Calculated properties

We ran r2SCAN meta-GGA on Hf4PdGa [I422] and found that its lattice parameter along the a axis is 6.671 Å, its unit-cell parameter c is 5.269 Å, its density ρ is 12.61 g cm⁻³ and its mean nearest-neighbour distance is 2.775 Å.
When orthorhombic TaNbTiN3 [Amm2, orthorhombic] (cell parameters taken from TaNbVN3) is calculated with r2SCAN meta-GGA, the λ is 0.340 and the electron mean free path λ (300 K) is 5.076 nm. When unstrained TaNbTiN3 (alloy, Fm-3m) is measured, the electron–phonon coupling constant is 0.61 (by McMillan's formula, McMillan formula from Tc and calorimetric Debye temperature).
We ran HSE06 hybrid DFT on tetragonal AgCuZnGeS4 [I-4, tetragonal] and found that its calculated min. direct gap is 1.607 eV and its hole eff. mass (directional harmonic avg.) is 0.452 m_0.
When tetragonal Ni5GaAs [P4/mmm, tetragonal] is calculated with DFT (PBEsol), the E_f is -0.3 eV/atom.
When BaZnO2 [Cmcm] (+2% biaxial strain in the (010) plane) is calculated with N12-SX, the calculated VBM–CBM gap is 3.8 eV.
We ran SevenNet-0 (machine-learned potential) on tetragonal ordered Ta1.5Nb0.5Cr [P4/mmm, tetragonal] and found that its lowest optical-branch frequency at the BZ center (negative for an imaginary mode) is 55.69 cm^-1.
When Au3Ag [Pmm2] (at 1.5 GPa) is calculated with HSE06 hybrid DFT, the atomic volume is 17 Å3/atom.
When half-Heusler ScPtSb [F-43m] (-1% biaxial strain in the (110) plane) is calculated with PET-MAD-S 1.6 (machine-learned potential), the atomic volume is 21 Å3/atom.
We ran HLE16 on half-Heusler VCoGe and found that its me* is 0.29 m_0.
We ran HSE06 hybrid DFT on tetragonal MnReRh4Al6 [I4/mmm, tetragonal] and found that its E_f is -1.0 eV/atom.
We ran OFR2 on orthorhombic ordered Cd0.5Hg0.5Te [Pmc2_1, orthorhombic] and found that its atomic volume is 34 Å3/atom.
When orthorhombic K2TlCl3 [Immm, orthorhombic] is calculated with r2SCAN meta-GGA, the lowest optical-branch frequency at the BZ center (negative for an imaginary mode) is 45.72 cm^-1.
When monoclinic AgHg2AlSe3S [Cm, monoclinic] is calculated with DFT-LDA, the atomic volume is 25 Å3/atom.
We ran DFT (PBEsol) on orthorhombic Zr4CN3 [Cmmm, orthorhombic] and found that its E_f is -1.7 eV/atom.
We ran r2SCAN meta-GGA on orthorhombic PtAg [Fddd, orthorhombic] and found that its DOS within ~0.4 eV of EF is 0.751 states/eV per atom and its highest Γ-point phonon frequency of the simulation cell is 191.0 cm^-1.
When rhombohedral Zn3In2O6 [R3m, rhombohedral] (+3% biaxial strain parallel to (0001)) is calculated with HSE06 hybrid DFT, the lowest optical-branch frequency at the BZ center (negative for an imaginary mode) is 58.81 cm^-1.
We ran HISS on trigonal KNaPH [P3m1, trigonal] and found that its calculated min. direct gap is 2.522 eV, its hole eff. mass (directional harmonic avg.) is 0.985 m_0, its Voigt–Reuss–Hill shear modulus is 9.25 GPa, its isotropic Young's modulus in the Voigt–Reuss–Hill (VRH) scheme is 23.80 GPa, its elastic modulus C11 is 47.14 GPa and its elastic modulus C12 is 19.24 GPa.
When tetragonal Ti2PdNi3Al2 [P-4m2, tetragonal] is calculated with r2SCAN meta-GGA, the E_f is -0.7 eV/atom.
We ran DSH+SOC on monoclinic CsRb5Au2Br4 [C2/m, monoclinic] (biaxially strained by -1.5% in the (001) plane, cell otherwise fixed) and found that its calculated VBM–CBM gap is 4.7 eV.
We ran HSE06 hybrid DFT on monoclinic Ca3Sn2PbTe6 [C2/m, monoclinic] (biaxially strained by +1% in the (001) plane, cell otherwise fixed) (remark: without LO-TO splitting) and found that its highest phonon wavenumber at q = 0 (without LO–TO splitting) is 160 cm^-1.
We ran DFT (PBEsol) on tetragonal Mn3NiAs [P-4m2, tetragonal] (remark: doubtful) and found that its net spin moment is 0.0 Bohr magnetons per atom.
We ran DFT (PBEsol) on orthorhombic YSO [Cmce, orthorhombic] (remark: doubtful) and found that its me* is 0.51 m_0.
When Cd6HfO8 [Fm-3m] is calculated with HISS, the me* is 0.26 m_0.
When rhombohedral CsBiIn2Br6 [R3, rhombohedral] is calculated with WC, the calculated min. direct gap is 1.964 eV.